Computed values

- TaVFe (Amm2): PBE highest spin magnetic moment among all atomic sites 1.160 μB
- CaCo4Cr3O12 (Im-3): r2SCAN highest spin magnetic moment among all atomic sites 2.950 μB
- F6FeK3 (Fm-3m): AM05 highest spin magnetic moment among all atomic sites 4.146 μB
- Hf4ZrCoBi9 (P4/n): PBE highest spin magnetic moment among all atomic sites 0.000 μB
- Al3CrO6 (R3), at 6 GPa: SCAN highest spin magnetic moment among all atomic sites 2.826 μB
- O24VZr11 (Pmm2), +3% biaxial strain in the (001) plane: r2SCAN highest spin magnetic moment among all atomic sites 0.764 μB
- GeNiP2Se6 (C2): r2SCAN+rVV10 highest spin magnetic moment among all atomic sites 1.316 μB
- Ca7CoO12Pt2 (C2): PBE+U highest spin magnetic moment among all atomic sites 2.690 μB
- Mn2PdPt (Pmmm), +3.6% uniaxial strain along [100]: PBEsol highest spin magnetic moment among all atomic sites 3.615 μB, E_strain 9.238 meV per atom, uniaxial stress σ (positive in tension) 5.673 GPa; vs lab value: unstrained Mn2PdPt (alloy, P4/mmm): ordered moment = 4.09 μB (for Mn, 296 K, neutron powder diffraction)
- I2Ni (C2/m): r2SCAN highest spin magnetic moment among all atomic sites 1.411 μB; vs lab value: ordered moment = 1.6 μB (for Ni, 4.2 K)
- F3Mn2O (Imma): PBE+U highest spin magnetic moment among all atomic sites 4.590 μB
- Ag3Fe2MnO6 (P-3m1): r2SCAN highest spin magnetic moment among all atomic sites 4.150 μB
- F6Fe2Hg (P42/mnm): r2SCAN highest spin magnetic moment among all atomic sites 3.750 μB
- Sn2FeNbO6 (Pmm2), +0.8% uniaxial strain along [010]: rev-vdW-DF2 highest spin magnetic moment among all atomic sites 3.881 μB, E_strain 0.281 meV per atom, uniaxial stress σ (positive in tension) 0.841 GPa
- Hf2O8TiV (Cm), -2% biaxial strain in the (100) plane: r2SCAN highest spin magnetic moment among all atomic sites 0.746 μB, E_strain 9.011 meV per atom, mean biaxial stress (tension positive) -5.583 GPa
- CrF6Li2Na (Fm-3m): LDA highest spin magnetic moment among all atomic sites 2.342 μB